* beta-Mn2V2O7 (C2/m), -1.6% biaxial strain in the (001) plane: r2SCAN meta-GGA volume per atom 12.2 Å3/atom; vs measured: unstrained Mn2V2O7 (C2/m): volume 12.85 Å³/atom (diffraction)
* Y2Ru3Au (R-3m): HSE06 hybrid DFT average DOS within approximately ±0.2 eV of the Fermi level 0.494 states/eV per atom
* LaYNi4Ga2 (P-6m2), +1.2% equibiaxial strain in (0001): HSE06 hybrid DFT theoretical Eg 0.00 eV
* TiCuAl (Imma): GGA-PBEsol lowest zone-centre optic mode frequency (negative when imaginary) 109.0 1/cm
* cubic double perovskite Ba2BiTaO6: vdW-DF-cx (remark: doubtful: it includes the strain energy of another functional's geometry) ΔHf -2.73 eV/atom
* UCuAs2 (P4/nmm): HSE06 hybrid DFT total magnetic moment per atom 0.55 μB per atom; vs measured: saturation moment per atom 0.3175 μB (single crystal, magnetisation)
* LaGe (Cmcm): PET-MAD-S 1.6 (machine-learned potential) volume per atom 26.7 Å3/atom; vs measured: volume 26.46 Å³/atom (diffraction)
* Cu2ZnSnSe4 (I-42m): SG4 volume per atom 22.6 Å3/atom; vs measured: volume 22.93 Å³/atom (diffraction)
* Hg2Be4S3Se3 (P3m1): MACE-MPA-0+D3(BJ) (machine-learned potential) (remark: without LO-TO splitting) ω_max(Γ) 608 1/cm
* C4H4N6S2 (C2/c), at 4 GPa: r2SCAN+D3(BJ) maximum first-shell bond length around nitrogen 1.360 angstrom, ΔV/V -15.21 %
* HfMn2Zn3 (P4/mmm), fixed HfTi2Zn3 cell: HSE06 hybrid DFT total magnetic moment per atom 1.40 μB per atom
* MoF5 (C2/m): r2SCAN+D3(BJ) total magnetic moment per atom 0.17 μB per atom
* Ir3Co4 (Immm), under 6 GPa: BEEF-vdW total magnetic moment per atom 0.71 μB per atom
* Cr3Nb7 (C2/m): GGA-PBEsol volume per atom 15.6 Å3/atom
* RbO3I (R3m): GGA-PBEsol volume per atom 17.9 Å3/atom; vs measured: RbO3I (Pm-3m): volume 18.47 Å³/atom (diffraction)
* Zn2Pb2SSe2Te (Amm2): HSE06 hybrid DFT volume per atom 30.5 Å3/atom